Q: What does DFT-HSE06 give for K3FeO4 [I4/mmm]?
A: The maximum atom-resolved spin moment is 3.174 μ_B.

Task: estimate the PBEsol+SOC result for UGa2 [P6/mmm] (remark: doubtful: the cell's symmetry or starting geometry may have kept it from a lower structure).
Answer: electronic density of states near the Fermi level (within about 0.2 eV) 1.615 states/eV per atom, maximum atom-resolved spin moment 1.710 μ_B and magnitude of the largest atomic orbital magnetic moment 1.031 μ_B
In the lab, UGa2 (P6/mmm) shows an ordered moment of 3 μB (for U, neutron diffraction).

Q: What does BEEF-vdW give for Ir<sub>2</sub>Pt<sub>3</sub>Ni<sub>2</sub> [R3m, no. 160]?
A: The calculated band-gap energy is 0.00 eV.

Task: estimate the MS-PBEl result for Nb<sub>2</sub>CoAl<sub>4</sub> [Cm, no. 8] (remark: doubtful: it includes the strain energy of another functional's geometry).
Answer: heat of formation -0.27 eV per atom

Q: What does DFT-PBEsol give for Au<sub>2</sub>CuGa [Fm-3m, no. 225]?
A: The V/N is 15.1 Å3/atom.

Q: What does LAK give for TiMo3S6Te2 [P3m1]?
A: The electronic density of states near the Fermi level (within about 0.4 eV) is 0.232 states/eV per atom.

Q: What does DFT (LDA) give for TiAlPt<sub>10</sub>P<sub>2</sub> [I4/mmm, no. 139]?
A: The electronic density of states near the Fermi level (within about 0.4 eV) is 0.442 states/eV per atom.

Q: What does SOGGA11 give for C<sub>10</sub>H<sub>12</sub>P<sub>2</sub>O<sub>4</sub> [P-1, no. 2] (external pressure of 2 GPa)?
A: The CBM effective mass is 1.92 m0.

Q: What does DFT-HSE06 give for Ni<sub>2</sub>AgCuIn<sub>2</sub> [P-6m2, no. 187] (remark: without LO-TO splitting)?
A: The highest Γ-point phonon frequency is 226 cm⁻¹.

Q: What does vdW-DF give for C4H12Cl2CoN20 [P4nc] (remark: doubtful)?
A: The direction-averaged hole mass m<sub>h</sub> (harmonic mean) is 1.637 m0.

Q: What does DFT-PBEsol give for Co<sub>2</sub>Pt<sub>2</sub>Ni<sub>3</sub>Al<sub>7</sub> [P4/mmm, no. 123]?
A: The heat of formation is -0.72 eV per atom.

Q: What does DFT-PBEsol give for Mg2Zn4Se5Te [Cm] (+2% biaxial strain in the (100) plane)?
A: The direction-averaged hole mass m<sub>h</sub> (harmonic mean) is 0.313 m0, the E(ε) − E(0) is 5.915 meV atom⁻¹ and the avg. in-plane stress (+ = tension) is 1.951 GPa.

Task: estimate the mTASK result for C<sub>2</sub>N<sub>2</sub>Se [Cmce, no. 64].
Answer: direction-averaged hole mass m<sub>h</sub> (harmonic mean) 1.903 m0

Q: What does DFT-HSE06 give for Zn<sub>2</sub>Hg<sub>2</sub>SSe<sub>3</sub> [P3m1, no. 156] (+2.4% equibiaxial strain in (0001))?
A: The calculated direct gap E<sub>g</sub>,dir is 0.802 eV, the E(ε) − E(0) is 8.921 meV atom⁻¹ and the avg. in-plane stress (+ = tension) is 2.327 GPa.

Task: estimate the DFT-PBEsol result for UMn<sub>2</sub> [Cmcm, no. 63].
Answer: electronic density of states near the Fermi level (within about 0.4 eV) 1.626 states/eV per atom

Task: estimate the r2SCAN+rVV10 result for Au<sub>5</sub>Mn<sub>2</sub>Sb [I4/mmm, no. 139].
Answer: calculated band-gap energy 0.00 eV

Q: What does DFT (LDA) give for CsNaTa<sub>2</sub>O<sub>6</sub> [Amm2, no. 38] (remark: doubtful)?
A: The direction-averaged hole mass m<sub>h</sub> (harmonic mean) is 1.703 m0.

Q: What does DFT-PBEsol give for TaZr2C [Cmmm]?
A: The electronic density of states near the Fermi level (within about 0.2 eV) is 0.570 states/eV per atom and the average v<sub>F</sub> is 3.674 10⁵ m/s.

Q: What does rev-vdW-DF2 give for POI<sub>3</sub> [Pmn2<sub>1</sub>, no. 31] (under uniaxial strain of +1.5% in the [001] direction, other dimensions fixed)?
A: The E(ε) − E(0) is 0.110 meV atom⁻¹ and the uniaxial stress (tension positive) is 0.123 GPa.

Q: What does DFT-PBEsol give for Sc<sub>2</sub>Mn<sub>3</sub>Fe [P6<sub>3</sub>/mmc, no. 194]?
A: The electronic density of states near the Fermi level (within about 0.4 eV) is 1.122 states/eV per atom, the spin polarization near the Fermi level is 3.24 %, the VRH shear modulus G is 54.74 GPa, the E<sub>Hill</sub> is 149.0 GPa, the elastic tensor component C<sub>11</sub> is 252.4 GPa and the elastic tensor component C<sub>12</sub> is 161.8 GPa.

Q: What does SCAN+rVV10 give for Pt<sub>3</sub>AuZn<sub>4</sub> [P4/mmm, no. 123] (+1.5% uniaxial strain parallel to [100])?
A: The electronic density of states near the Fermi level (within about 0.2 eV) is 0.229 states/eV per atom.

Task: estimate the r2SCAN+rVV10+SOC result for orthorhombic KRb3Li4Te4 [Fmm2, No. 42].
Answer: calculated band-gap energy 2.58 eV

Q: What does M06-SX give for Pb4Cd2TeSSe4 [C2, monoclinic] (+1.6% biaxial strain in the (100) plane)?
A: The calculated band-gap energy is 1.06 eV.

Q: What does SevenNet-0 (machine-learned potential) give for CrAg<sub>7</sub> [I4/mmm, no. 139] (remark: not the ground state)?
A: The VRH shear modulus G is 18.12 GPa, the E<sub>Hill</sub> is 50.92 GPa, the max. Γ phonon freq. (computed cell) is 186.3 cm⁻¹, the Poisson's ratio ν<sub>H</sub> in the Hill approximation is 0.405, the v<sub>L</sub> (polycrystal) is 3.483 km/s and the polycrystalline shear wave velocity is 1.394 km/s.